Calculated properties

| Crystal | Symmetry | experiment | Theory | Result |
|---|---|---|---|---|
| Cd2RuCl6 | C2/m | - | HSE06 | theoretical smallest valence-to-conduction band separation at the same k-point 3.28 eV |
| Cs$_{2}$SrI$_{4}$ | #61 | - | r2SCAN | theoretical smallest valence-to-conduction band separation at the same k-point 4.55 eV |
| CsCaMgBiTe | #62 | - | HSE06+D3 | theoretical smallest valence-to-conduction band separation at the same k-point 1.65 eV; theoretical band gap with SOC 1.15 eV; calculated density 4.78 g/cc; decomposition energy (negative if stable) 159 meV per atom |
| BiAlTeO$_{6}$ | #149 | - | HSE06 | theoretical smallest valence-to-conduction band separation at the same k-point 4.01 eV; theoretical band gap with SOC 3.19 eV |
| La3SbO7 | Cmcm | - | HSE06 | theoretical smallest valence-to-conduction band separation at the same k-point 5.05 eV; theoretical band gap with SOC 4.71 eV; calculated density 6.56 g/cc; decomposition energy (negative if stable) -60 meV per atom |
| ordered Mg$_{0.5}$Cd$_{1.5}$Sb$_{4}$SiBr$_{8}$ | #156 | - | HSE06 | theoretical smallest valence-to-conduction band separation at the same k-point 1.41 eV |
| Cs$_{4}$MgCl$_{6}$ | #167 | - | HSE06 | theoretical smallest valence-to-conduction band separation at the same k-point 6.06 eV |
| Sr$_{2}$PbO$_{4}$ | #55 | optical gap 1.75 eV (roughly, at room temperature, by diffuse reflectance, on a powder) | HSE06 | theoretical smallest valence-to-conduction band separation at the same k-point 2.83 eV |
| CaMgCd$_{2}$S$_{4}$ | #7 | - | HSE06 | theoretical smallest valence-to-conduction band separation at the same k-point 3.34 eV; theoretical band gap with SOC 3.33 eV |
| Mg5TeSe3S | R3m | - | HSE06+D3 | theoretical smallest valence-to-conduction band separation at the same k-point 2.16 eV; theoretical band gap with SOC 0.76 eV; decomposition energy (negative if stable) 38 meV per atom |
| LiLu$_{2}$CuSe$_{4}$ | #10 | - | HSE06 | theoretical smallest valence-to-conduction band separation at the same k-point 2.25 eV; theoretical band gap with SOC 1.83 eV |
| CsIn$_{3}$Br$_{6}$ | #58 | - | HSE06 | theoretical smallest valence-to-conduction band separation at the same k-point 2.53 eV |
| KOH | #14 | - | HSE06 | theoretical smallest valence-to-conduction band separation at the same k-point 5.62 eV |
| YCoC$_{2}$ | #76 | - | HSE06 | theoretical smallest valence-to-conduction band separation at the same k-point 1.11 eV |
| WTeS | #186 | - | HSE06 | theoretical smallest valence-to-conduction band separation at the same k-point 1.90 eV; theoretical band gap with SOC 1.08 eV |
| In$_{2}$P$_{2}$O$_{7}$ | #14 | - | HSE06 | theoretical smallest valence-to-conduction band separation at the same k-point 4.79 eV; theoretical band gap with SOC 4.75 eV |